Computed values

Formula  Symmetry  System  lab value  Theory  Remark  Result
CuMnO2  P-1, no. 2  -  a = 5.575, b = 2.88, c = 5.893 Å (triclinic distorted delafossite, C-1 setting, 2 K, neutron powder diffraction, on the paper's own axes); CuMnO2 (crednerite, C2/m): density 5.34 g/cm³  DFT (r2SCAN)  -  lattice constant a 2.878 Å; lattice constant b 3.130 Å; lattice constant c 5.885 Å; density 5.446 g/cm³; mean distance to the nearest neighbour 1.855 Å; shortest distance from Cu to its first shell of neighbours 1.832 Å
AgAu2CuIn2  P3m1  -  -  DFT (r2SCAN)  -  lattice constant a 4.689 Å; lattice constant c 5.679 Å; density 12.21 g/cm³; mean distance to the nearest neighbour 2.774 Å
AgCrP2S6 (silver chromium thiophosphate)  P2/c, no. 13  -2.4% strain applied along the [001] axis  AgCrP2S6 (P2/c): a = 6.745, b = 10.632 Å (powder, X-ray diffraction, on the paper's own axes)  r2SCAN+rVV10  not the ground state  lattice constant a 6.747 Å; lattice constant b 10.65 Å; lattice constant c 5.772 Å; density 3.433 g/cm³; mean distance to the nearest neighbour 2.118 Å; shortest distance from Cr to its first shell of neighbours 2.410 Å
Mg3Cu3As4  P-43m, no. 215  -  -  DFT (r2SCAN)  -  lattice constant a 5.821 Å; density 4.741 g/cm³; mean distance to the nearest neighbour 2.496 Å
C7H6N2O8  C2, no. 5  -  -  r2SCAN+D3(BJ)  -  lattice constant a 15.99 Å; lattice constant b 5.734 Å; lattice constant c 12.28 Å; density 1.846 g/cm³; mean distance to the nearest neighbour 1.159 Å; β of the conventional cell 128.1 °
Ba2CaTaO6  C2/m, no. 12  biaxially strained by -0.5% in the (001) plane  -  DFT (r2SCAN)  -  lattice constant a 10.36 Å; lattice constant b 5.974 Å; lattice constant c 6.060 Å; density 6.399 g/cm³; mean distance to the nearest neighbour 2.169 Å; shortest distance from Ta to its first shell of neighbours 1.988 Å
Ag5Te2Se  C2/c, no. 15  biaxially strained by -2.4% in the (001) plane  -  DFT (r2SCAN)  -  lattice constant a 4.525 Å; lattice constant b 13.36 Å; lattice constant c 13.43 Å; density 7.147 g/cm³; mean distance to the nearest neighbour 2.655 Å; shortest distance from Te to its first shell of neighbours 2.732 Å
Ti3Cu4  I4/mmm, no. 139  -  a = 3.13, c = 19.94 Å (tetragonal)  DFT (r2SCAN)  -  lattice constant a 3.116 Å; lattice constant c 19.82 Å; density 6.866 g/cm³; mean distance to the nearest neighbour 2.576 Å
AlB6As7  R3, no. 146  -  -  DFT (r2SCAN)  -  lattice constant a 9.199 Å; lattice constant c 8.536 Å; density 4.908 g/cm³; mean distance to the nearest neighbour 2.097 Å
BeZn2SSe2  Imm2, no. 44  -  -  DFT (PBEsol)  -  lattice constant a 3.777 Å; lattice constant b 3.798 Å; lattice constant c 16.27 Å; density 4.693 g/cm³; mean distance to the nearest neighbour 2.293 Å
Zr3Ni4Si3Ge  Imm2, no. 44  biaxially strained by -3% in the (001) plane  -  DFT (r2SCAN)  -  lattice constant a 3.748 Å; lattice constant b 12.38 Å; lattice constant c 6.540 Å; density 7.282 g/cm³; mean distance to the nearest neighbour 2.410 Å; shortest distance from Ge to its first shell of neighbours 2.349 Å
C8H6N2O2Se4  P-1, no. 2  at a pressure of 1.5 GPa  -  r2SCAN+D3(BJ)  -  lattice constant a 4.576 Å; lattice constant b 5.812 Å; lattice constant c 10.16 Å; density 3.030 g/cm³; mean distance to the nearest neighbour 1.319 Å; mean distance from the Se site to its first shell of neighbours 1.849 Å